Simulation summary

Within PET-OMAD-S (machine-learned potential), rock-salt calcium selenide (space group Fm-3m) is found to have a bulk modulus of 48 GPa. Experimentally, CaSe (Fm-3m) has a bulk modulus of 51 GPa (equation of state).
AuSnAs (space group P3m1) was studied in HSE06, where its bulk modulus equals 85 GPa.
Within PBEsol, Mn3Si (space group Pm-3n) is found to have a bulk modulus of 270 GPa.
Within PBEsol, AuIrO<sub>2</sub> (space group P6<sub>3</sub>/mmc) is found to have a bulk modulus of 199 GPa.
CsScS<sub>2</sub> (space group R-3m) was studied in PBEsol, where its bulk modulus equals 51 GPa.
Within PBEsol, NaMg2AlSe4 (space group I-42m) is found to have a bulk modulus of 39 GPa.
Within PBEsol, BaSr2Pd6Sn3 (space group C2/m) is found to have a bulk modulus of 61 GPa.
Within HSE06, FeAlGe (space group P4/nmm) is found to have a bulk modulus of 150 GPa.
Within PBEsol, Mg2HgZn3O6 (space group P3m1) is found to have a bulk modulus of 125 GPa.
LiLu<sub>2</sub>RuO<sub>6</sub> (space group P2<sub>1</sub>/c) was studied in SevenNet-l3i5 (machine-learned potential), where its bulk modulus equals 106 GPa.
SrGa<sub>2</sub>SiN<sub>4</sub> (space group I-42m) was studied in PET-MAD-S 1.6 (machine-learned potential), where its bulk modulus equals 151 GPa.
MgZrIrTl (space group F-43m) was studied in PBEsol, where its bulk modulus equals 138 GPa.
Within r²SCAN, Ga<sub>2</sub>Al<sub>2</sub>N<sub>3</sub>As (space group Cmm2) is found to have a bulk modulus of 147 GPa.
Within PBEsol, Hf3TiC4 (space group Pmmm) is found to have a bulk modulus of 255 GPa.
RbNaZn<sub>2</sub>P<sub>2</sub> (space group P-3m1) was studied in PBEsol, where its bulk modulus equals 42 GPa.
LaY<sub>2</sub>F<sub>3</sub>At<sub>6</sub> (space group Cm) was studied in PET-MAD-S 1.6+D3(BJ) (machine-learned potential), where its bulk modulus equals 23 GPa.
BiSb3S6 (space group Cm) was studied in rVV10, where its bulk modulus equals 28 GPa.
Within PBEsol, Na<sub>4</sub>Ag<sub>2</sub>Br<sub>5</sub>Cl (space group Cmmm) is found to have a bulk modulus of 28 GPa.
Within MACE-MPA-0 (machine-learned potential), CoCuPt<sub>8</sub> (space group Cmmm) is found to have a bulk modulus of 241 GPa.
Within PBEsol, Pd2Pt2Al (space group C2/m) is found to have a bulk modulus of 224 GPa.
In<sub>4</sub>AsP<sub>2</sub>Te (space group Cmmm) was studied in HSE06, where its bulk modulus equals 72 GPa.
Within PET-OMat-S (machine-learned potential), TiSi<sub>2</sub>C<sub>3</sub> (space group P3m1) is found to have a bulk modulus of 184 GPa.
NbNi<sub>2</sub>Si<sub>2</sub> (space group I4/mmm) was studied in PBEsol, where its bulk modulus equals 209 GPa.
CaSnTe<sub>2</sub> (space group P4/mmm) was studied in PET-MAD-S 1.6 (machine-learned potential), where its bulk modulus equals 42 GPa.
ZrWCoSi<sub>2</sub> (space group I-4m2) was studied in BEEF-vdW, where its bulk modulus equals 177 GPa.
W<sub>2</sub>Ni (space group Cmmm) was studied in MACE-MPA-0 (machine-learned potential), where its bulk modulus equals 280 GPa.
Within SevenNet-0 (machine-learned potential), Ba<sub>5</sub>SrO<sub>2</sub>S<sub>4</sub> (space group C2/m) is found to have a bulk modulus of 45 GPa.
Within HSE06, K<sub>3</sub>Y<sub>2</sub>LuTe<sub>6</sub> (space group C2/m) is found to have a bulk modulus of 30 GPa.
LaAu4 (space group I4/mmm) was studied in r²SCAN, where its bulk modulus equals 105 GPa.
CdAlAsS (space group R3m) was studied in LDA, where its bulk modulus equals 72 GPa.
Fr<sub>2</sub>Na<sub>6</sub>Te<sub>3</sub>Se (space group Fmm2) was studied in PBEsol, where its bulk modulus equals 16 GPa.
Within MACE-MPA-0 (machine-learned potential), In<sub>2</sub>BiSbS<sub>6</sub> (space group Pmn2<sub>1</sub>) is found to have a bulk modulus of 17 GPa.